Ba3Sb2O6 (P-1): calculated and measured properties

Volume
- experiment: 20.26 Å³/atom (diffraction)
- calculated, DFT-HSE06: 20.55 Å³/atom
- calculated, DFT-r2SCAN: 20.36 Å³/atom